Calculated properties

DFT-PBEsol predicts that CrCu5As in P4/mmm (remark: not the ground state) has a net spin moment of 0.5 μ_B/atom.
hybrid DFT (HSE06) predicts that BiNbO4 in P-1 (+1% biaxial strain in the (010) plane) has a theoretical minimum direct band gap of 3.933 eV. As measured, unstrained BiNbO4 (P-1) has a band gap of 3.36 eV (powder, diffuse reflectance).
DFT-PBEsol predicts that Hf2ZnNi3Al2 in P3m1 has a volume per atom of 14 A^3/atom.
DFT (r2SCAN) predicts that PbVO3 in Pnma (lattice parameters set to CaVO3 values) (remark: doubtful) has an average DOS within approximately ±0.4 eV of the Fermi level of 0.355 states/eV per atom.